Simulation summary

| Formula | Space group | Method | Result | expt. |
|---|---|---|---|---|
| Fe4ScAs12 | #204 | r2SCAN | largest local spin moment inside an integration sphere 0.73 Bohr magnetons; energy of the lowest competing magnetic order relative to the lowest altermagnetic order -12 meV per magnetic atom | - |
| Ru5MnTa6 | #71 | r2SCAN | largest local spin moment inside an integration sphere 1.95 Bohr magnetons | - |
| MgVO3 | Pnma | r2SCAN+U | largest local spin moment inside an integration sphere 0.78 Bohr magnetons; average spin splitting in the highest 1 eV of occupied states 0.012 eV; mean spin-splitting energy over the first 1 eV of the unoccupied bands 0.008 eV; energy of the lowest competing magnetic order relative to the lowest altermagnetic order 6.5 meV per magnetic atom | - |
| MnRbP3O9 | #62 | r2SCAN+U | largest local spin moment inside an integration sphere 4.26 Bohr magnetons; average spin splitting in the highest 1 eV of occupied states 0.000 eV; mean spin-splitting energy over the first 1 eV of the unoccupied bands 0.005 eV; energy of the lowest competing magnetic order relative to the lowest altermagnetic order 0.0 meV per magnetic atom | - |
| monoclinic strontium cobalt tungstate | - | r2SCAN+U | largest local spin moment inside an integration sphere 2.62 Bohr magnetons; energy of the lowest competing magnetic order relative to the lowest altermagnetic order -8.2 meV per magnetic atom | ordered moment = 2.35 μB (powder, for Co, 4 K, neutron diffraction) |
| RuNiCoW | #47 | r2SCAN | largest local spin moment inside an integration sphere 1.49 Bohr magnetons | - |
| CuMgP2O7 | P-1 | r2SCAN+U | largest local spin moment inside an integration sphere 0.75 Bohr magnetons | - |
| double perovskite OsLuBa2O6 | - | r2SCAN | largest local spin moment inside an integration sphere 1.33 Bohr magnetons | - |